Calculations on Ni₂AgGe (space group Fm3̄m) (on the lattice of Ni2ZnGe) with DFT (PBE) yield a net magnetic moment μ of 0.00 Bohr magnetons per atom.

Calculations on sodium manganese trifluoride (space group Pm3̄m) with DFT-LDA (remark: not the ground state) yield a net magnetic moment μ of 1.00 Bohr magnetons per atom.

As measured, unstrained Fe0.5Ni0.5 (alloy, Fm-3m) has a saturation moment per atom of 1.56 μB (single crystal, 300 K, disordered, volume magnetization). With DFT (PBEsol), we obtain for tetrataenite (NiFe) (+1.5% biaxial strain in the (100) plane) a net magnetic moment μ of 1.59 Bohr magnetons per atom.

With PBEsol+U, we obtain for an isolated sheet of chromium trichloride (+3% biaxial strain in its plane) a net magnetic moment μ of 0.75 Bohr magnetons per atom.

Calculations on Ca₃MnGe₂O₈ (space group C2/c) with PBE+U yield a net magnetic moment μ of 0.36 Bohr magnetons per atom.

With AM05, we obtain for FePdAgIn (space group F4̄3m) (at 8 GPa) a net magnetic moment μ of 0.77 Bohr magnetons per atom.

Calculations on manganese(II) telluride (space group P6₃/mmc) (at 6 GPa) with DFT (PBE) yield a net magnetic moment μ of 0.00 Bohr magnetons per atom.

With PBE+U, we obtain for CuV₂O₄ (space group P1̄) a net magnetic moment μ of 0.43 Bohr magnetons per atom.

With r²SCAN+rVV10, we obtain for FeZnTe₂ (space group P4̄m2) (+3.6% uniaxial strain along [110]) a net magnetic moment μ of 0.00 Bohr magnetons per atom.

Calculations on Na2Mn2AsP (space group P4mm) with DFT (PBE) (remark: not the ground state) yield a net magnetic moment μ of 0.53 Bohr magnetons per atom.

Calculations on Fe₃GaO₆ (space group R3) (-1% biaxial strain in the (0001) plane) with DFT-LDA yield a net magnetic moment μ of 0.50 Bohr magnetons per atom.

Calculations on LiMnInF6 (space group P321) with PBE+U yield a net magnetic moment μ of 0.56 Bohr magnetons per atom.

With DFT (PBE), we obtain for MnVO₄ (space group P2₁/c) (+2.4% biaxial strain in the (010) plane, other dimensions held) a net magnetic moment μ of 0.67 Bohr magnetons per atom.

Calculations on cerium hexaboride (space group Pm3̄m) (+0.5% uniaxial strain along [111]) with DFT-LDA yield a net magnetic moment μ of 0.10 Bohr magnetons per atom.

In experiments on Ni (Fm-3m), the saturation moment per atom is 0.606 μB (fcc, 0 K). With DFT (PBE), we obtain for Ni (space group Fm-3m) (remark: doubtful) a net magnetic moment μ of 0.61 Bohr magnetons per atom.

In experiments on SrRuO3 (Pnma), the net moment is 0.324 μB/atom (roughly, extrapolated to 0 K, by SQUID magnetometry, on a single crystal). Calculations on cubic SrRuO3 (space group Pm-3m) with r2SCAN meta-GGA (remark: doubtful) yield a net magnetic moment μ of 0.45 Bohr magnetons per atom.

With WC, we obtain for Co₂AgPd (space group P2/m) a net magnetic moment μ of 0.95 Bohr magnetons per atom.

Measurements on ErCo3B2 (P6/mmm) find a saturation moment per atom of 1.483 μB (magnetization at 4.2 K up to 7 T). Calculations on ErCo₃B₂ (space group P6/mmm) with DFT (PBEsol) (remark: doubtful) yield a net magnetic moment μ of 0.48 Bohr magnetons per atom.

Calculations on an isolated sheet of MnCrS₂Br₂ (on the lattice of CoCrS2Br2) with AM05 yield a net magnetic moment μ of 1.04 Bohr magnetons per atom.

Calculations on MgCd₂CoO₄ (space group P3m1) with DFT-LDA (remark: not the ground state) yield a net magnetic moment μ of 0.38 Bohr magnetons per atom.

Calculations on RuCoNi (space group P3m1) (+1% biaxial strain in the (0001) plane) with DFT (PBE) yield a net magnetic moment μ of 0.58 Bohr magnetons per atom.

Calculations on RhCo₃ (space group Cmmm) with revPBE yield a net magnetic moment μ of 1.47 Bohr magnetons per atom.

With DFT (PBE), we obtain for HfVSi₈C₁₀ (space group Cm) a net magnetic moment μ of 0.05 Bohr magnetons per atom.

Calculations on CrGe₂Se₃ (space group Immm) with DFT-LDA yield a net magnetic moment μ of 0.67 Bohr magnetons per atom.

With DFT (PBEsol), we obtain for Ce₂CuS₄ (space group I4/mmm) a net magnetic moment μ of 0.22 Bohr magnetons per atom.

With r2SCAN meta-GGA, we obtain for Mn₂PCl (space group P3m1) a net magnetic moment μ of 0.02 Bohr magnetons per atom.

Calculations on GdPt₄In (space group F4̄3m) with PBEsol+U yield a net magnetic moment μ of 1.19 Bohr magnetons per atom.

Calculations on Ti₃Fe₅ (space group Im3̄m) with DFT (PBEsol) yield a net magnetic moment μ of 0.53 Bohr magnetons per atom.

With DFT (PBEsol), we obtain for Fe₂PtPd (space group Pmmm) a net magnetic moment μ of 1.62 Bohr magnetons per atom.

Calculations on Ba₂CuB₆O₁₂ (space group R3̄) with DFT (PBEsol) yield a net magnetic moment μ of 0.05 Bohr magnetons per atom.

With DFT (PBE), we obtain for Zr₃TaFe₈ (space group R3m) a net magnetic moment μ of 1.02 Bohr magnetons per atom.

With PBE+U, we obtain for EuInF₅ (space group P2₁2₁2₁) a net magnetic moment μ of 1.00 Bohr magnetons per atom.